| Compound | Space group | Theory | Result | experimental value |
|---|---|---|---|---|
| monoclinic ordered MgGe0.5Si0.5N2 | Pc | SevenNet-0 (machine-learned potential) | isotropic shear modulus μ (Hill approximation) 83.06 GPa; Hill-averaged Young's modulus 212.0 GPa; Poisson's ratio from the Hill-averaged bulk and shear moduli 0.276; polycrystalline P-wave velocity 8.491 km/s; transverse acoustic velocity v_T in polycrystalline form 4.720 km/s; elastic Debye temperature θ_D 694.7 K | - |
| rhombohedral ScInAlGaO6 | R3 | DFT-PBEsol | isotropic shear modulus μ (Hill approximation) 89.72 GPa; Hill-averaged Young's modulus 233.9 GPa; single-crystal elastic constant C11 345.2 GPa; single-crystal elastic constant C12 160.7 GPa; single-crystal elastic constant C13 121.3 GPa; single-crystal elastic constant C33 302.6 GPa | - |
| rhombohedral GeBiSbSe4 | R3m | DFT (LDA) | isotropic shear modulus μ (Hill approximation) 31.70 GPa; Hill-averaged Young's modulus 78.14 GPa; single-crystal elastic constant C11 102.4 GPa; single-crystal elastic constant C12 28.07 GPa; single-crystal elastic constant C13 31.21 GPa | - |
| tetragonal ordered Mg0.5Cd0.5O | P4/mmm | revPBE+D3(BJ) | isotropic shear modulus μ (Hill approximation) 73.49 GPa; Hill-averaged Young's modulus 187.7 GPa; Poisson's ratio from the Hill-averaged bulk and shear moduli 0.277; polycrystalline P-wave velocity 6.339 km/s; transverse acoustic velocity v_T in polycrystalline form 3.519 km/s; elastic Debye temperature θ_D 512.5 K | - |
| CsSrBrCl2 | P4mm | PET-MAD-S 1.6 (machine-learned potential) | isotropic shear modulus μ (Hill approximation) 8.21 GPa; Hill-averaged Young's modulus 21.25 GPa; maximum phonon frequency at Γ (simulation cell) 237.4 cm-1; Poisson's ratio from the Hill-averaged bulk and shear moduli 0.295; polycrystalline P-wave velocity 2.980 km/s; transverse acoustic velocity v_T in polycrystalline form 1.608 km/s | - |
| monoclinic ordered ZrPtSi1.5Ge0.5 | Pm | MACE-MPA-0 (machine-learned potential) | isotropic shear modulus μ (Hill approximation) 36.92 GPa; Hill-averaged Young's modulus 99.20 GPa; maximum phonon frequency at Γ (simulation cell) 348.0 cm-1; mixing energy relative to ZrPtSi2 and ZrPtGe2 in the Pmn21 structure 10.46 meV per atom | - |
| tetragonal Sr2CaPbO | P4/mmm | MACE-MPA-0 (machine-learned potential) | isotropic shear modulus μ (Hill approximation) 34.61 GPa; Hill-averaged Young's modulus 83.21 GPa; maximum phonon frequency at Γ (simulation cell) 232.9 cm-1; Poisson's ratio from the Hill-averaged bulk and shear moduli 0.202; polycrystalline P-wave velocity 4.110 km/s; transverse acoustic velocity v_T in polycrystalline form 2.511 km/s | - |
| monoclinic In3PAsSb | Cm | DFT-PBEsol | isotropic shear modulus μ (Hill approximation) 26.17 GPa; Hill-averaged Young's modulus 67.76 GPa; Poisson's ratio from the Hill-averaged bulk and shear moduli 0.294; Vickers hardness (empirical model) 3.952 GPa; polycrystalline P-wave velocity 4.055 km/s; transverse acoustic velocity v_T in polycrystalline form 2.189 km/s | - |
| monoclinic ordered BeGeAs1.5P0.5 | Pm | PET-OMat-S (machine-learned potential) | isotropic shear modulus μ (Hill approximation) 47.53 GPa; Hill-averaged Young's modulus 115.4 GPa; maximum phonon frequency at Γ (simulation cell) 547.4 cm-1; mixing energy relative to BeGeAs2 and BeGeP2 in the R3m structure 0.870 meV per atom | - |
| wurtzite GaP | P63mc | DFT-PBEsol | isotropic shear modulus μ (Hill approximation) 52.40 GPa; Hill-averaged Young's modulus 130.3 GPa; single-crystal elastic constant C11 161.3 GPa; single-crystal elastic constant C12 53.76 GPa; single-crystal elastic constant C13 36.02 GPa; single-crystal elastic constant C33 188.6 GPa | GaP (F-43m): shear modulus 55.3 GPa (isotropic average of measured elastic constants), Young's modulus 140 GPa |
| orthorhombic ordered Cd0.6Zn0.2Hg0.2Se0.2Te0.8 | C222 | Stillinger-Weber (force field) | isotropic shear modulus μ (Hill approximation) 20.47 GPa; Hill-averaged Young's modulus 53.56 GPa; maximum phonon frequency at Γ (simulation cell) 252.4 cm-1; mixing energy relative to Cd3Hg2SeTe4 and Cd3Zn2SeTe4 in the I-4m2 structure 1.057 meV per atom; Poisson's ratio from the Hill-averaged bulk and shear moduli 0.308; polycrystalline P-wave velocity 3.424 km/s | - |
| monoclinic ordered Ga0.8Al0.2As0.6P0.2Sb0.2 | Cm | SevenNet-l3i5 (machine-learned potential) | isotropic shear modulus μ (Hill approximation) 30.29 GPa; Hill-averaged Young's modulus 77.88 GPa; maximum phonon frequency at Γ (simulation cell) 384.0 cm-1; mixing energy relative to Ga4AlAs4Sb and Ga4AlP4Sb in the Cm structure -5.030 meV per atom; Poisson's ratio from the Hill-averaged bulk and shear moduli 0.286; Vickers hardness (empirical model) 4.573 GPa | - |
| cubic tritin tetranitride | I-43d | DFT-PBEsol | isotropic shear modulus μ (Hill approximation) 40.09 GPa; Hill-averaged Young's modulus 102.4 GPa; single-crystal elastic constant C11 97.98 GPa; single-crystal elastic constant C12 65.99 GPa; single-crystal elastic constant C44 72.85 GPa; Poisson's ratio from the Hill-averaged bulk and shear moduli 0.277 | Sn3N4 (γ, spinel, Fd-3m): shear modulus 64 GPa (nanoindentation) |
| trigonal ordered In0.25Ga0.75Te0.125Se0.875 | P3m1 | MACE-MPA-0+D3(BJ) (machine-learned potential) | isotropic shear modulus μ (Hill approximation) 18.36 GPa; Hill-averaged Young's modulus 45.96 GPa; single-crystal elastic constant C11 76.28 GPa; single-crystal elastic constant C12 24.42 GPa; single-crystal elastic constant C13 11.55 GPa; single-crystal elastic constant C33 44.01 GPa | - |
| monoclinic YGaAlN3 | P21 | SevenNet-0 (machine-learned potential) | isotropic shear modulus μ (Hill approximation) 60.61 GPa; Hill-averaged Young's modulus 160.0 GPa | - |
| cubic cadmium monoxide | Fm-3m | CHGNet 0.3.0 (machine-learned potential) | isotropic shear modulus μ (Hill approximation) 33.87 GPa; Hill-averaged Young's modulus 91.66 GPa; single-crystal elastic constant C11 146.6 GPa; single-crystal elastic constant C12 82.81 GPa; single-crystal elastic constant C44 35.25 GPa; Poisson's ratio from the Hill-averaged bulk and shear moduli 0.353 | - |